## ordered MnS0.75Se0.25 (No. 156)
DFT (r2SCAN) results
calculated band gap: 0.46 eV

## AgH2OCl (No. 51), -1% biaxial strain parallel to (001)
DFT (PBEsol) results
onset of strong absorption (10 per μm): 3.801 eV
reflectance at 589 nm: 12.06 %
refractive index at 589 nm: 2.064
extinction coefficient at 589 nm: 0.016
refractive index at 193 nm: 1.938
extinction coefficient at 193 nm: 0.715

## Hf2PbC (P63/mmc)
DFT (r2SCAN) results
energy of formation: -0.77 eV/atom

## Cu2CrGaO4 (P-3m1), spins up-up-down
DFT (r2SCAN) results
net moment: 0.12 μB/atom

## ordered K0.5Na0.5CuS (No. 51), ordered, space group Cm, 57% unlike pairs
DFT (PBEsol) results
remark: doubtful: it relaxed to a cell whose proportions differ from the given one's by over 8%
volume: 19.4 Å³/atom

## brannerite-type ZnV2O6 (No. 12)
DFT (PBEsol) results
volume: 10.9 Å³/atom
experimental value: ZnV2O6 (C2): volume = 11.07 Å³/atom (diffraction)

## barium fluoride (BaF2) (No. 129)
DFT-LDA results
calculated smallest direct gap: 6.307 eV
experimental value: BaF2 (fluorite, Fm-3m): smallest direct gap = 11.0 eV (single crystal, Γ15-Γ1 interband transition, above exciton peak, reflection spectra)

## strontium lead tin oxide (SrPbSn2O6) (No. 125)
LMBJ results
calculated band gap: 3.03 eV

## platinum copper oxide (PtCuO2) (No. 166)
TM results
remark: doubtful: it includes the strain energy of another functional's geometry
energy of formation: -0.46 eV/atom

## intermetallic RuGa2 (No. 70), +1% (001) biaxial strain, out-of-plane dimension fixed
B3PW91 results
calculated band gap: 0.99 eV
experimental value: unstrained RuGa2 (Fddd): band gap = 0.42 eV

## B11 TiAu (No. 129), +3% (110) biaxial strain, out-of-plane dimension fixed
DFT (PBEsol) results
density of states within about 0.2 eV of the Fermi level: 0.554 states/eV per atom
mean Fermi velocity: 3.867 10⁵ m/s
energy relative to the unstrained cell: 31.63 meV/atom
mean in-plane stress, positive in tension: 9.749 GPa

## Ba2PdS (R-3m), on the lattice of Ba2PdSe
DFT (PBEsol) results
bulk modulus: 31 GPa

## intermetallic Nb3Pd2 (No. 139)
PET-OMAD-S (machine-learned potential) results
shear modulus (Hill average): 62.98 GPa
Young's modulus (Hill average): 170.6 GPa
elastic constant C11: 328.1 GPa
elastic constant C12: 104.0 GPa
elastic constant C13: 145.1 GPa
elastic constant C33: 315.5 GPa

## silver lutetium telluride (AgLuTe2) (No. 166)
PET-OMAD-S+D3(BJ) (machine-learned potential) results
volume: 25.6 Å³/atom

## Sr2Fe4GeP3 (No. 38), [100]–[010] shear strain: +0.75%
PET-OMat-S (machine-learned potential) results
energy relative to the unstrained cell: 0.200 meV/atom
shear stress: 0.541 GPa

## hcp Mn (P63/mmc), at 10 GPa, started as hcp
hybrid DFT (HSE06) results
remark: doubtful
mean Fermi velocity: 4.973 10⁵ m/s

## C17H22B10 (No. 2), at 0.5 GPa
PET-OMAD-S+D3(BJ) (machine-learned potential) results
lowest optical phonon at the zone centre (negative if imaginary): 44.83 cm⁻¹

## Pb4SSe2Te (Cmme)
DFT (r2SCAN) results
onset of strong absorption (10 per μm): 1.651 eV
reflectance at 589 nm: 53.10 %
refractive index at 589 nm: 5.789
refractive index at 193 nm: 0.897
extinction coefficient at 193 nm: 1.316

## Na2ZnBr2I2 (P1)
PET-MAD-S 1.6 (machine-learned potential) results
remark: doubtful: it relaxed to a cell whose proportions differ from the given one's by over 8%; without LO-TO splitting
top optical phonon: 207 cm-1

## intermetallic MnPt6In (No. 123), [110]–[001] shear strain: +5.4%
DFT (r2SCAN) results
reflectance at 589 nm: 60.55 %
refractive index at 589 nm: 3.415
extinction coefficient at 589 nm: 3.890
refractive index at 193 nm: 1.620
extinction coefficient at 193 nm: 1.761

## gallium aluminum phosphide (GaAl2P3) (No. 9), [100] axis strained uniaxially by +2%
r2SCAN+D3(BJ) results
volume: 20.4 Å³/atom

## orthorhombic perovskite MgGeO3
rigid-ion Morse (force field) results
bulk modulus: 219 GPa
experimental value: bulk modulus = 229 GPa (perovskite)

## strontium zinc germanide (SrZn4Ge3) (No. 123)
DFT (r2SCAN) results
lattice constant a: 4.416 Å
lattice constant c: 7.894 Å
density: 6.116 g/cm³
mean distance to the nearest neighbour: 2.657 Å

## cadmium beryllium selenide (Cd3BeSe4) (No. 160)
hybrid DFT (HSE06) results
elastic Debye temperature: 202.6 K

## ordered SnS0.2Te0.8 (No. 44), at 8 GPa
DFT (r2SCAN) results
volume: 27.1 Å³/atom

## Pb4SnSe2Te3 (No. 44), +1.5% biaxial strain parallel to (010)
hybrid DFT (HSE06) results
volume: 32.9 Å³/atom

## Pt6GeSi2 (No. 69), -0.8% biaxial strain parallel to (001)
DFT (r2SCAN) results
density of states within about 0.2 eV of the Fermi level: 0.253 states/eV per atom
energy relative to the unstrained cell: 2.951 meV/atom
mean in-plane stress, positive in tension: -3.530 GPa

## cadmium phosphide (CdP2) (No. 33), at 2 GPa
vdW-DF-cx results
hole mass (harmonic mean over directions): 0.528 m_e

## intermetallic Nb2Ni (No. 140)
mBEEF results
density of states within about 0.2 eV of the Fermi level: 1.144 states/eV per atom

## intermetallic Ag2CuAu9 (No. 12)
DFT (PBEsol) results
remark: doubtful: the k-mesh, or the interpolation on it, may be too coarse
lattice constant a: 13.91 Å
lattice constant b: 5.743 Å

## FeGe6Se3Te4 (No. 160)
rev-vdW-DF2 results
calculated band gap: 0.00 eV

## MnAu2Ga (Fm-3m)
N12-SX results
calculated band gap: 0.00 eV